Q: What does r2SCAN+D3(BJ)-ATM give for a (010)-oriented surface of strontium iodide (SrI$_2$) (Pbca) (22.7 Å film)?
A: The calculated lowest direct bandgap is 4.295 eV.

Q: What does r2SCAN+D3(BJ) give for a (11$\bar{2}$0)-oriented surface of In$_2$Ga$_3$AsSb$_4$ (R3m) (6.6 Å film)?
A: The calculated lowest direct bandgap is 0.698 eV.

Q: What does HSE06 hybrid DFT give for the (100) surface of NaAg2AsO4 (I-42m) (12.3 Å film)?
A: The calculated lowest direct bandgap is 2.159 eV.

Q: What does rVV10 give for a sheet of Bi4Sb2Se4Te5 (Cm) (1 layer)?
A: The calculated lowest direct bandgap is 0.978 eV.

Q: What does HSE06 hybrid DFT give for Rb$_2$MgZn$_2$Se$_4$ (C2/m)?
A: The calculated lowest direct bandgap is 2.936 eV.

Task: estimate the HISS result for Fr$_2$RbSb (P6$_3$/mmc).
Answer: calculated lowest direct bandgap 0.624 eV

Task: estimate the HSE06 hybrid DFT result for the (100) surface of Zn5S4Te (I-4) (4.3 Å film).
Answer: calculated lowest direct bandgap 3.029 eV

Q: What does HSE06 hybrid DFT give for a (11$\bar{2}$0)-oriented surface of Li$_4$SrBi$_2$ (R$\bar{3}$m) (4.8 Å film)?
A: The calculated lowest direct bandgap is 1.152 eV.

Task: estimate the HSE06 hybrid DFT result for a (11$\bar{2}$0)-oriented surface of CsLiTlBi (R3m) (7.3 Å film).
Answer: calculated lowest direct bandgap 0.877 eV

Q: What does r2SCAN meta-GGA give for a (100)-oriented surface of ZnInNO (Pca2$_1$) (8.8 Å film)?
A: The calculated lowest direct bandgap is 0.787 eV.

Q: What does HSEsol give for a (100)-oriented surface of MgCdSSe (Pmn2$_1$) (4.2 Å film)?
A: The calculated lowest direct bandgap is 3.746 eV.

Task: estimate the HSE12s result for a (11-20) film of HgAsP (about 9 Å thick (on the ordered crystal's own axes)).
Answer: calculated lowest direct bandgap 0.426 eV

Q: What does N12-SX give for a (100)-oriented surface of SrTe$_2$ (I4/mcm) (3.5 Å film)?
A: The calculated lowest direct bandgap is 1.613 eV.

Q: What does BEEF-vdW give for a (100)-oriented surface of YSc$_2$N$_3$ (Pmmn) (9.7 Å film)?
A: The calculated lowest direct bandgap is 0.678 eV.

Q: What does HSE06 hybrid DFT give for a (110) film of La3CuO6 (about 10 Å thick (on the ordered crystal's own axes))?
A: The calculated lowest direct bandgap is 2.220 eV.

Q: What does r2SCAN meta-GGA give for a (100)-oriented surface of barium zinc oxysulfide (BaZnOS) (Pca2$_1$) (12.5 Å film)?
A: The calculated lowest direct bandgap is 2.414 eV.

Task: estimate the DFT (PBEsol) result for the (010) surface of PbO2 (Pnnm) (12.5 Å film).
Answer: calculated lowest direct bandgap 0.341 eV

Task: estimate the HSE06 hybrid DFT result for a (11$\bar{2}$0)-oriented surface of CsPbTlCl$_6$ (P312) (14.4 Å film).
Answer: calculated lowest direct bandgap 3.253 eV

Task: estimate the HSEsol result for the (11-20) surface of MgZn2SSe2 (P3m1) (4.0 Å film).
Answer: calculated lowest direct bandgap 3.599 eV

Task: estimate the HSE06 hybrid DFT result for the (001) surface of SrAuP (P213) (6.5 Å film).
Answer: calculated lowest direct bandgap 0.958 eV

Q: What does HSE06 hybrid DFT give for the (110) surface of K3BAs2 (C2/c) (12.6 Å film)?
A: The calculated lowest direct bandgap is 1.922 eV.

Q: What does EV93 give for Ag$_2$SiTe$_3$ (P2$_1$/c)?
A: The calculated lowest direct bandgap is 0.905 eV.

Task: estimate the HSE06 hybrid DFT result for a (010)-oriented surface of Ga$_2$Ti$_2$O$_7$ (P2$_1$/c) (14.7 Å film).
Answer: calculated lowest direct bandgap 4.875 eV

Task: estimate the DFT-LDA result for a sheet of YFBr$_2$ (P6$_3$/mmc) (2 layers).
Answer: calculated lowest direct bandgap 3.747 eV

Q: What does N12-SX give for CdZn$_3$S$_3$Se (Cm)?
A: The calculated lowest direct bandgap is 2.764 eV.

Q: What does HSE03 give for a (11$\bar{2}$0)-oriented surface of MgZn$_4$S$_3$Te$_2$ (R3m) (4.0 Å film)?
A: The calculated lowest direct bandgap is 3.593 eV.

Task: estimate the HSE06 hybrid DFT result for SrH$_4$N$_2$ (I4$_1$/amd).
Answer: calculated lowest direct bandgap 3.891 eV

Task: estimate the HISS+SOC result for a (010)-oriented surface of PbCd$_3$S$_4$ (Cm) (4.2 Å film).
Answer: calculated lowest direct bandgap 3.491 eV

Task: estimate the HSE06 hybrid DFT result for Ba$_4$GeBr$_4$ (C2/m).
Answer: calculated lowest direct bandgap 0.960 eV

Task: estimate the HSE06 hybrid DFT result for a (001)-oriented surface of BiTeS (C2/m) (22.5 Å film).
Answer: calculated lowest direct bandgap 0.605 eV

Task: estimate the HSE12+SOC result for SrTiN$_2$ (P4/nmm).
Answer: calculated lowest direct bandgap 2.364 eV
Experiment gives SrTiN2 (P4/nmm) a band gap of 1.63 eV (polycrystal, optical absorption edge).

Task: estimate the WC result for a (100)-oriented surface of hafnium dioxide (HfO$_2$) (C2/m) (10.3 Å film).
Answer: calculated lowest direct bandgap 4.270 eV
In experiments on bulk HfO2 (phase not stated), the smallest direct gap is 5.9 eV.